Calculated properties

PET-OMat-S (machine-learned potential) predicts that orthorhombic Sc3Hf4Zr4 [Immm, no. 71] has a volume of 23.1 Å³/atom.
PBEsol gives Ca8Y [I4/mmm] a volume of 39.3 Å³/atom.
r2SCAN predicts that rhombohedral Cs2InBiI6 [R-3, no. 148] has a volume of 49.4 Å³/atom.
r2SCAN gives CoTi2S4 [C2/m] a volume of 15.5 Å³/atom.
PBEsol gives tetragonal SrPdAuSi2 [I-4m2, no. 119] a volume of 18.7 Å³/atom.
PBEsol gives cubic RuPdAs [F-43m, no. 216] a volume of 15.6 Å³/atom.
BEEF-vdW predicts that Ti4C2SnPb [P2/m] has a volume of 15.7 Å³/atom.
HSE06 gives Pt2NiPdAu2Ga2 [P4mm] a volume of 14.8 Å³/atom.
PET-MAD-S 1.6 (machine-learned potential) predicts that tetragonal BaBe2N2 [I4/mcm, no. 140] has a volume of 13.4 Å³/atom.
PET-MAD-S 1.6 (machine-learned potential) predicts that tetragonal RuRhPt2Al4 [P4mm, no. 99] has a volume of 13.8 Å³/atom.
LDA predicts that δ-YH2 has a volume of 11.1 Å³/atom. In the lab, it shows a volume of 11.71 Å³/atom (diffraction).
r2SCAN gives triclinic Ag4Ga4Se3S5 [P1, no. 1] a volume of 22.8 Å³/atom.
r2SCAN gives monoclinic La4Rh4InGa [C2/m, no. 12] a volume of 22.7 Å³/atom.
r2SCAN predicts that rhombohedral RbKSrCr2O8 [R3m, no. 160] has a volume of 15.5 Å³/atom.
HSE06 predicts that orthorhombic Y3GaSe6 [Cmc21, no. 36] has a volume of 26.0 Å³/atom.
MACE-MPA-0 (machine-learned potential) predicts that AlInGa2O6 [P31] has a volume of 14.9 Å³/atom.